As measured, K3BP2 (C2/c) has a = 9.362, b = 8.894, c = 9.013 Å (on the paper's own axes). When K3BP2 (C2/c, monoclinic) is calculated with HSE06 hybrid DFT, the lattice parameter along the a axis is 9.451 angstrom, the b lattice parameter is 8.907 angstrom and the unit-cell parameter c is 8.926 angstrom.

When CoAgAl (I4mm, tetragonal) is calculated with DFT (PBEsol), the lowest zone-center optical phonon frequency (negative if imaginary) is 139.2 cm-1.

When Rh4PdAl5 (P4/mmm) is calculated with SevenNet-0 (machine-learned potential) (remark: without LO-TO splitting), the highest optical phonon frequency at Γ is 360 cm-1.

We ran DFT (PBEsol) on the (1 0 0) surface of Pd5Au7 (C2/m, monoclinic) (6.4 Å thick) and found that its surface energy is 1.53 J/m².

We ran SG4 on the (1 0 0) surface of CsRbH2Cl4 (I422, tetragonal) (7.2 Å thick) and found that its calculated direct band gap is 5.387 eV.

We ran AM05 on Zn at the Al position in NiCu2Al (P4/mmm, tetragonal) (doped with 12.5% zinc) and found that its density of states N(E) averaged over approximately EF ± 0.4 eV is 0.409 states/eV per atom.

When a sheet of Sn2GeS2Se4 (C2/m, monoclinic) (1-layer) is calculated with SCAN+rVV10, the calculated Eg is 0.72 eV.

When a neutral Rb vacancy in Rb2PdF3Cl (Amm2) (28-atom cell, from the pure elements) is calculated with SevenNet-l3i5 (machine-learned potential), the E_form is 3.52 eV.

Experiment gives BiInO3 (Pna21) a volume of 13.99 Å³/atom (diffraction). We ran HSE06 hybrid DFT on bismuth indate (Pna21, orthorhombic) and found that its volume is 14.2 Å³ per atom.

When Co substituting for Zn in orthorhombic ZnSiN2 (Pna21) (1 in 8) is calculated with HSE06 hybrid DFT, the lattice parameter along the a axis is 5.239 angstrom, the b lattice parameter is 6.269 angstrom, the unit-cell parameter c is 5.016 angstrom, the average nearest-neighbor distance at the 4-coordinate dopant site is 2.049 angstrom and the relative change in volume per atom is 0.010 %.

When Si at the In position (4-fold site) in In3O4 (I41/amd, tetragonal) (1-in-12 replacement) is calculated with DFT-LDA, the energy of substitution is -0.77 eV.

We ran HSE06 hybrid DFT on Sn at the Zn position in copper zinc silicon sulfide (Pmn21, orthorhombic) (1-in-4 replacement) and found that its energy of substitution is 1.98 eV.